Simulation summary

Task: estimate the optPBE-vdW result for chalcopyrite AgAlS2 (I-42d).
Answer: average volume per atom 21.9 Å³ per atom
As measured, AgAlS2 (I-42d) has a volume of 20.80 Å³/atom (diffraction).

Task: estimate the HSE result for ordered Si0.5Ge0.5 (#166).
Answer: average volume per atom 21.5 Å³ per atom

Task: estimate the MACE-MPA-0+D3(BJ) (machine-learned potential) result for ordered Ga0.75Al0.25As0.5Sb0.5 (#25) (under biaxial strain of +0.8% in the (100) plane).
Answer: average volume per atom 25.9 Å³ per atom

Q: What does GGA-PBEsol give for K3Cu3P2 (#166)?
A: The average volume per atom is 22.5 Å³ per atom.
Experimentally, it has a volume of 23.53 Å³/atom (diffraction).

Q: What does TPSS give for CaPbF6 (#148)?
A: The average volume per atom is 12.9 Å³ per atom.

Task: estimate the r2SCAN+D3(BJ)-ATM result for ordered In0.25Ga0.75P (#38).
Answer: average volume per atom 22.5 Å³ per atom

Q: What does HSE give for MgAl8 (I4/mmm)?
A: The average volume per atom is 16.9 Å³ per atom.

Task: estimate the GGA-PBEsol result for InAl4P3N2 (#160).
Answer: average volume per atom 17.0 Å³ per atom

Task: estimate the PET-OMat-S (machine-learned potential) result for Mn2FeGa (F-43m) (-2% biaxial strain in the (001) plane).
Answer: average volume per atom 11.8 Å³ per atom

Q: What does r²SCAN give for BaIrNiCu (R3m) (+0.8% biaxial strain in the (0001) plane)?
A: The average volume per atom is 21.3 Å³ per atom.

Q: What does PET-MAD-S 1.6 (machine-learned potential) give for CaV2O6 (#12) (under biaxial strain of -4.5% in the (001) plane)?
A: The average volume per atom is 13.8 Å³ per atom.

Task: estimate the r²SCAN result for Nb2MoPt (#225).
Answer: average volume per atom 16.7 Å³ per atom

Q: What does TM give for Ti2MoNi (P4/mmm)?
A: The average volume per atom is 14.5 Å³ per atom.

Q: What does DFT-LDA give for RhCuAl4 (#166)?
A: The average volume per atom is 15.8 Å³ per atom.

Task: estimate the HSE result for Ga3Al2P4Sb (R3m).
Answer: average volume per atom 22.0 Å³ per atom

Task: estimate the GGA-PBEsol result for Ti2NSb (#160).
Answer: average volume per atom 14.1 Å³ per atom

Q: What does r²SCAN give for ordered Sc0.75Al0.25N (#221) (under 2 GPa)?
A: The average volume per atom is 10.7 Å³ per atom.

Q: What does rVV10 give for SiSSe (#12) (under biaxial strain of -4.5% in the (001) plane)?
A: The average volume per atom is 24.4 Å³ per atom.

Q: What does vdW-DF3-opt1 give for wurtzite BeTe (under biaxial strain of -0.75% in the (11-20) plane)?
A: The average volume per atom is 22.1 Å³ per atom.

Q: What does r²SCAN give for BaMgW2O8 (#119)?
A: The average volume per atom is 16.3 Å³ per atom.

Task: estimate the GGA-PBEsol result for AlPO4 (#13).
Answer: average volume per atom 8.0 Å³ per atom
Experimentally, AlPO4 (P3221) has a volume of 12.88 Å³/atom (298 K, diffraction).

Q: What does DFT-LDA give for Ta4W3 (#191)?
A: The average volume per atom is 17.1 Å³ per atom.

Task: estimate the optB88-vdW result for YCoSi (#129).
Answer: average volume per atom 17.3 Å³ per atom

Q: What does MACE-MPA-0 (machine-learned potential) give for La4Mg3Ga (#166)?
A: The average volume per atom is 29.8 Å³ per atom.

Task: estimate the GGA-PBEsol result for Sc2AlN3 (#164).
Answer: average volume per atom 10.2 Å³ per atom

Task: estimate the GGA-PBEsol result for AuPbCl3 (#6).
Answer: average volume per atom 31.4 Å³ per atom

Task: estimate the GGA-PBEsol result for tetragonal SiS2 (I-42d) (-0.8% biaxial strain in the (100) plane).
Answer: average volume per atom 21.4 Å³ per atom
In the lab, unstrained SiS2 (I-42d) shows a volume of 21.34 Å³/atom (diffraction).

Q: What does HSE give for SrHg2Al2 (I4/mmm)?
A: The average volume per atom is 23.5 Å³ per atom.

Task: estimate the r²SCAN result for Sr2PtNi3 (#166).
Answer: average volume per atom 17.5 Å³ per atom

Q: What does rSCAN give for Cu2InAlSe4 (I-4)?
A: The average volume per atom is 23.1 Å³ per atom.

Task: estimate the DFT-LDA result for InVO4 (#63) (+0.8% [100] uniaxial strain).
Answer: average volume per atom 13.2 Å³ per atom
As measured, unstrained InVO4 (Cmcm) has a volume of 13.53 Å³/atom (diffraction).

Q: What does r²SCAN give for LiCu3SSe (P3m1)?
A: The average volume per atom is 20.5 Å³ per atom.